Simulation summary

crystal	space group	case	theory	volume [Å³ per atom]	expt.
gamma-titanium monohydride	P4$_{2}$/mmc, no. 131	pressurized to 10 GPa	DFT-PBE	9	-
YSc$_{2}$In$_{3}$N$_{6}$	Imm2, no. 44	-	PET-OMAD-S (machine-learned potential)	12	-
ordered AlP$_{0.125}$As$_{0.875}$	Pm, no. 6	-	DFT-PBE	23	-
Ti$_{4}$CN$_{3}$	C2/m, no. 12	biaxial ε$_{∥}$ = +2.4%, (001) plane	GFN1-xTB (tight binding)	10	-
δ1-molybdenum mononitride	-	uniaxially strained by +2% along [1-100]	DFT-r2SCAN	10	unstrained MoN (P63mc): volume 10.01 Å³/atom (diffraction)
SnSi$_{5}$	Cmc2$_{1}$, no. 36	-	GFN1-xTB (tight binding)	25	-
cubic perovskite rubidium calcium chloride	-	-	DFT-PBE	32	-
BaHfS3	P3m1	-	MACE-MPA-0 (machine-learned potential)	26	-
ordered Hf$_{0.5}$Ti$_{0.5}$N	C2/m, no. 12	-	MACE-MPA-0 (machine-learned potential)	11	-
alpha-titanium	-	uniaxially strained by +1% along [1-100]	DFT-r2SCAN	17	unstrained Ti (P63/mmc): volume 17.64 Å³/atom (diffraction)
ordered Sn$_{0.75}$Ge$_{0.25}$O$_{2}$	R-3, no. 148	-	DFT-PBEsol	11	-
LaRu$_{3}$Si$_{2}$	P6/mmm, no. 191	-	PET-MAD-S 1.6 (machine-learned potential)	17	LaRu3Si2 (P63/m): volume 16.55 Å³/atom (diffraction)